First-principles data

Calculations on GeSn2N4 (P2_1/m) (+2% [001] uniaxial strain) with MACE-MPA-0 (machine-learned potential) yield a volume of 15.6 Å³/atom.
Calculations on RuCo2Ni (P-6m2) with PET-OMat-S (machine-learned potential) yield a volume of 11.8 Å³/atom.
With GGA-PBEsol, we obtain for TiVSi4 (F222) (+1% biaxial strain parallel to (100)) a volume of 13.3 Å³/atom.
Calculations on Li2CuCl3 (P-3m1) (at 3 gigapascals) with PET-OMAD-S+D3(BJ) (machine-learned potential) yield a volume of 14.4 Å³/atom.
With SevenNet-0 (machine-learned potential), we obtain for Sr2HfRuO6 (I4/m) (-1% biaxial strain parallel to (100)) a volume of 13.1 Å³/atom.
With GGA-PBEsol, we obtain for NaCl-type HfC (-1% [001] uniaxial strain) a volume of 12.2 Å³/atom.
Calculations on Pb3HgTaP4 (P-43m) (at 8 gigapascals) with r²SCAN yield a volume of 25.7 Å³/atom.
Calculations on InTe (R3m) with PET-OMAD-S+D3(BJ) (machine-learned potential) yield a volume of 32.7 Å³/atom. In the lab, InTe (Fm-3m) shows a volume of 29.22 Å³/atom (diffraction).
With GGA-PBEsol, we obtain for AlB2-type YB2 (-2% [11-20] uniaxial strain) a volume of 11.7 Å³/atom. In experiments on unstrained YB2 (P6/mmm), the volume is 12.12 Å³/atom (diffraction).
With PET-OMat-S (machine-learned potential), we obtain for ZrWMo2N4 (P-3m1) (+1.2% biaxial strain parallel to (0001)) a volume of 10.8 Å³/atom.
Calculations on GaCoO3 (Pm-3m) with SevenNet-l3i5 (machine-learned potential) yield a volume of 10.1 Å³/atom.
Calculations on Ge7Si5 (Cm) (-3.6% biaxial strain parallel to (001)) with GFN1-xTB (tight binding) yield a volume of 22.4 Å³/atom.